First-principles data

PBE predicts that zinc-blende ZnO (remark: without LO-TO splitting) has an ω_max(Γ) of 361 cm^-1. As measured, ZnO (P63mc) has a highest zone-centre phonon of 552 cm⁻¹ (the silent B1 mode, at 10 K, by inelastic neutron scattering, on a single crystal). PBEsol gives ZnAc₂Ge (Fm-3m) (remark: without LO-TO splitting) an ω_max(Γ) of 125 cm^-1. MACE-MPA-0 (machine-learned potential) predicts that Mg2Zn3O5 (Imm2) (remark: without LO-TO splitting) has an ω_max(Γ) of 563 cm^-1. MACE-MPA-0 (machine-learned potential) gives AlGaNP (P3m1) (remark: without LO-TO splitting) an ω_max(Γ) of 654 cm^-1. PBE+D3(BJ) predicts that trigonal Te (P3121) (-2.4% biaxial strain in the (0001) plane) (remark: without LO-TO splitting) has an ω_max(Γ) of 125 cm^-1. In the lab, unstrained Te (P3221) shows a highest zone-centre phonon of 141 cm⁻¹ (Raman at room temperature). rigid-ion Morse (force field) predicts that ZrGeSi2O8 (P3m1) (remark: without LO-TO splitting) has an ω_max(Γ) of 1210 cm^-1. PBE predicts that SnCaF₆ (R-3) (remark: without LO-TO splitting) has an ω_max(Γ) of 583 cm^-1. MACE-MPA-0 (machine-learned potential) predicts that Al₂GaScN₄ (Pm) (remark: without LO-TO splitting) has an ω_max(Γ) of 669 cm^-1. PBE predicts that LiCsH₄SO₅ (Cm) ((001) plane strained biaxially by +3%, remaining dimensions unchanged) (remark: without LO-TO splitting) has an ω_max(Γ) of 3295 cm^-1. MACE-MPA-0 (machine-learned potential) predicts that O3-type sodium chromium disulfide ((0001) biaxial strain, ε = -1%) (remark: without LO-TO splitting) has an ω_max(Γ) of 304 cm^-1. MACE-MPA-0 (machine-learned potential) gives ZnPdNi₃Co₃ (P4mm) (remark: without LO-TO splitting) an ω_max(Γ) of 241 cm^-1. WC gives K2Te (Fm-3m) (remark: without LO-TO splitting) an ω_max(Γ) of 110 cm^-1.